DFT results

r2SCAN predicts that Al2Ge3Mg3P8 [P-4] has a volume of 21.6 Å³/atom.
DD-r2SCANH with spin-orbit coupling gives CaMgN4W2 [P-3m1] a calculated band gap of 1.12 eV.
r2SCAN+U+rVV10 gives Cr4Fe2O15 [C2] a shear modulus of 18 GPa and a Young's modulus of 44 GPa.
r2SCAN gives Al2Sc2Si3 [R-3m] a net magnetic moment of 0.00 μB/atom.
r2SCAN predicts that Ba2Ga2Ir5 [R-3m] has a calculated band gap of 0.00 eV.
r2SCAN gives a (111)-oriented surface of C2PaTa [Pnma] a work function of 3.40 eV.
r2SCAN predicts that inverse spinel magnesium ferrite [Imma] has a net magnetic moment of 0.00 μB/atom. In experiments on MgFe2O4 (spinel, Fd-3m), the saturation moment per atom is 0.157 μB.
r2SCAN predicts that MoN4Sc2Zr [P-1] has a calculated band gap of 0.00 eV.
r2SCAN gives AsLa3Se3 [R3c] a net magnetic moment of 0.00 μB/atom.
a hybrid's calculation of manganese's light (HSE06 ΔSCF on r2SCAN+U's structure, scaled to measurement) predicts that CaZnGa4O8 [F-43m] has an energy of Mn²⁺'s emission of 2.45 eV.
r2SCAN predicts that gadolinium sesquisulfide (Gd2S3) [Pnma] has a bulk modulus of 80 GPa.
r2SCAN gives B6N4TeZr8 [P-6m2] a bulk modulus of 223 GPa.